Computed values

SevenNet-0 (machine-learned potential) run on MgSr2TeO6 (P4/mmm) finished: cell volume per atom = 13.3 Å^3/atom
DFT (PBEsol) run on AgCu2Al (F-43m), at 3 GPa finished: cell volume per atom = 13.2 Å^3/atom
DFT (PBEsol) run on Al3GaH12 (R-3m) finished: cell volume per atom = 11.6 Å^3/atom
PW91 run on Ni2Cu5 (C2/m) finished: cell volume per atom = 11.5 Å^3/atom
DFT (PBE) run on Ti4Al2CN (P-3m1), -1% biaxial strain parallel to (0001) finished: cell volume per atom = 13.4 Å^3/atom
SevenNet-l3i5+D3(BJ) (machine-learned potential) run on AgBiO2 (R-3m) finished: cell volume per atom = 18.5 Å^3/atom
DFT (PBE) run on SrPbTi2O6 (Fm-3m) finished: cell volume per atom = 12.4 Å^3/atom
DFT (PBEsol) run on Sn6C5Ge (P3m1), at 4.5 GPa finished: cell volume per atom = 16.8 Å^3/atom
DFT (PBE) run on MnCo7 (Cmm2), +3% strain applied along the [100] axis finished: cell volume per atom = 11.1 Å^3/atom
rev-vdW-DF2 run on CsSr4 (R-3m) finished: cell volume per atom = 60.2 Å^3/atom
DFT (PBEsol) run on Pb3HfTi2O9 (Cmmm), at 3 GPa finished: cell volume per atom = 12.5 Å^3/atom
DFT-LDA run on AgInCuSn (Pm), -2.4% biaxial strain parallel to (001) finished: cell volume per atom = 18.7 Å^3/atom
GFN1-xTB (tight binding) run on Ga4AlP5 (Imm2), -1.5% biaxial strain in the (010) plane finished: cell volume per atom = 21.8 Å^3/atom
MACE-MPA-0 (machine-learned potential) run on HfVN2 (P4/mmm) (remark: not the ground state) finished: cell volume per atom = 10.5 Å^3/atom
SevenNet-l3i5 (machine-learned potential) run on AuCuSn8 (C222), -3.6% biaxial strain in the (100) plane finished: cell volume per atom = 24.9 Å^3/atom
LAK run on Mo2Ru5Co (Amm2), +2% biaxial strain parallel to (010) finished: cell volume per atom = 14.5 Å^3/atom
DFT-LDA run on NiAs-type MoN (P63/mmc) finished: cell volume per atom = 9.7 Å^3/atom; vs expt.: MoN (P63mc): volume 10.01 Å³/atom (diffraction)
DFT-LDA run on PbZnS2 (R-3m) finished: cell volume per atom = 20.0 Å^3/atom
DFT (PBEsol) run on CuV2S4 (Fd-3m), at 1.5 GPa finished: cell volume per atom = 16.2 Å^3/atom
PET-MAD-S 1.6+D3(BJ) (machine-learned potential) run on YScAlN3 (P2/c), at 5 GPa finished: cell volume per atom = 11.0 Å^3/atom
MS2 run on MgAl (P4/mmm) finished: cell volume per atom = 18.8 Å^3/atom
PET-OMat-S (machine-learned potential) run on copper gallium disulfide (P3m1), +2% biaxial strain parallel to (0001) finished: cell volume per atom = 20.0 Å^3/atom; vs expt.: unstrained CuGaS2 (I-42d): volume 18.72 Å³/atom (diffraction)
DFT (PBEsol) run on MoWN2 (P4/mmm), at 2.5 GPa finished: cell volume per atom = 9.9 Å^3/atom
rev-vdW-DF2 run on In2SeS (P-6m2) finished: cell volume per atom = 28.4 Å^3/atom